compound & space group & theory & bulk modulus [GPa] & expt. \\
\hline
Cu2CdSiS4 & Pnma & r²SCAN+rVV10 & 71 & - \\
Na2Mg5HfTa4Ru4 & P4mm & DFT-PBEsol & 63 & - \\
Cu2GaS3 & Cc & DFT-r2SCAN & 85 & - \\
CdIn2S4 & Imma & DFT-r2SCAN & 75 & CdIn2S4 (Fd-3m): bulk modulus 78 GPa (powder, high-pressure X-ray diffraction) \\
NbScGe₂ & Pmn2₁ & r²SCAN+rVV10 & 134 & - \\
PtRe & P6₃/mmc & DFT-r2SCAN & 345 & - \\
ordered Cs₀.₅Na₀.₅LuTe₂ & P6₃/mmc & r²SCAN+rVV10 & 34 & - \\
ThGa₆Te₈ & P6₃/mmc & r²SCAN+D4 & 23 & - \\
SbS & C2/c & DFT-PBEsol & 13 & - \\
Al₄Co₃Fe & Im3̄m & DFT-r2SCAN & 200 & - \\
IrVGe & F4̄3m & DFT-r2SCAN & 205 & - \\
Cd₂YKS₄ & R3m & r²SCAN+rVV10 & 53 & - \\
Al₂CuO₄H & R3̄m & r²SCAN+U & 197 & - \\
Zr₂HfO₆ & P4₂/nmc & DFT-r2SCAN & 193 & - \\
GaYSrGeO₆ & Pc & r²SCAN+rVV10 & 195 & - \\
Be₃CsSi₅P₉ & P222₁ & r²SCAN+rVV10 & 81 & - \\
Ta₃Hf₃C₅ & Cm & DFT-r2SCAN & 240 & - \\
KMoN2 & C2/c & r²SCAN+rVV10 & 51 & - \\
InKSe & Cmcm & r²SCAN+rVV10 & 29 & - \\
Ge5TeSe4 & C2/m & DFT-r2SCAN & 52 & - \\
Sc3Zr6Ga2Ge6Te & P-4m2 & r²SCAN+rVV10 & 98 & - \\
Ti₃Ca₂Ge₄ & P2₁/c & DFT-r2SCAN & 89 & - \\
Mo₃Gd₂O₁₂ & Ia3̄d & DFT-r2SCAN & 30 & - \\
La15MoO16Se3S8Cl & Pm & DFT-r2SCAN & 76 & - \\
AuFe₈B₈ & Pmmn & DFT-r2SCAN & 233 & - \\
Ga₂Te₃ & P6₁ & r²SCAN+rVV10 & 30 & - \\
BaSiF6 & R-3m & DFT-r2SCAN & 63 & - \\
Nb₅Ge₃ & I4/mcm & DFT-r2SCAN & 193 & - \\
Ba2Cu2O3 & C2/m & DFT-r2SCAN & 52 & - \\
Ti₂MgN₃ & C2/m & DFT-r2SCAN & 247 & - \\
Nb₄Sr₃CsO₁₃ & P4/mmm & DFT-r2SCAN & 103 & - \\
Pd₇Zn₆PbF₄₂ & R3̄ & DFT-PBEsol & 33 & - \\